Calculated properties

CsMgBi [No. 129] was studied in GW (G₀W₀@PBE), where its calculated smallest direct gap equals 1.080 eV.
Within PBEsol, zinc-blende GaN [F-43m] is found to have an average ε∞ of 6.026, a long-wavelength refractive index n∞ averaged over polarisation directions of 2.455 and a signed birefringence (nε − nω) of 0.000. Experiment gives GaN (F-43m) an electronic permittivity of 5.35 (zinc blende, single crystal, 300 K) and a refractive index of 2.3 (zincblende, at 1550 nm).
ordered Ta₀.₂₅Nb₀.₇₅C [No. 47] (on the lattice of TaNb3N4) was studied in PBE, where its density of electronic states g(E) within roughly 0.2 eV on either side of the Fermi level equals 0.331 states/eV per atom.
TlTaS₃ [No. 62] was studied in r2SCAN, where its E_f equals -1.0 eV atom⁻¹.
ordered Mg₀.₅Zn₀.₅O [No. 123] (-4.5% uniaxial strain along [100], other dimensions held) was studied in PBEsol, where its mean nearest-neighbor separation equals 2.077 Å, its shortest Mg–neighbor distance in the first coordination shell equals 2.077 Å and its maximum distance from Mg to its first-shell neighbors equals 2.119 Å.
Within PET-OMat-S (machine-learned potential), CdZn₂S₂Te [No. 156] (-1% biaxial strain in the (11-20) plane) is found to have a V/N of 25 Å³/atom.
HfWCSn [R3m] was studied in MACE-MPA-0 (machine-learned potential), where its elastic stiffness c44 equals 56.53 GPa, its ν_VRH equals 0.317, its longitudinal acoustic velocity (polycrystalline average) equals 4.293 km/s, its transverse elastic wave velocity in the polycrystal equals 2.224 km/s and its Debye temperature ΘD from the average sound velocity equals 294.2 K.
Within SevenNet-l3i5+D3(BJ) (machine-learned potential), Pb₂TiHfO₆ [No. 123] (remark: without LO-TO splitting) is found to have a highest phonon wavenumber at q = 0 (without LO–TO splitting) of 745 cm-1.
Within MACE-MPA-0 (machine-learned potential), BaSrTiSnO₆ [No. 131] (remark: doubtful: the cells may differ in a second way, such as a distortion that only some of them made, so their differences needn't come from the stated change) is found to have a V/N of 13 Å³/atom.
4H-copper was studied in PBE (remark: without LO-TO splitting), where its highest phonon wavenumber at q = 0 (without LO–TO splitting) equals 237 cm-1.
Within HSE06@PBE, KBiZr2O6 [Pmm2] is found to have a calculated smallest direct gap of 4.800 eV.
Within rev-vdW-DF2, Mn₂PBr [No. 160] (at 3 GPa) is found to have a total magnetic moment per atom of 0.5 Bohr magnetons per atom.
GeZrO₃ [No. 38] (on the lattice of GeSnO3) was studied in PET-OMat-S (machine-learned potential) (remark: without LO-TO splitting), where its highest phonon wavenumber at q = 0 (without LO–TO splitting) equals 626 cm-1.
indium monotelluride [No. 12] (-0.75% biaxial strain in the (001) plane) was studied in PBE+D3(BJ) (remark: doubtful: the gap is so narrow that the bands may be crossed or inverted), where its calculated bandgap energy equals 0.1 eV. When unstrained InTe (tetragonal TlSe-type, I4/mcm) is measured, the band gap is 0.4 eV (77 K, scanning tunnelling spectroscopy).
Within PBEsol, Sc3YB2N6 [Cm] (-2% biaxial strain in the (100) plane) is found to have a maximum distance from B to its first-shell neighbors of 1.355 Å and an εzz (z normal to the (100) plane) of 1.384 %.
Within PBEsol, white tin (tin) is found to have a V/N of 27 Å³/atom. Experiment gives Sn (I41/amd) a volume of 27.05 Å³/atom (diffraction).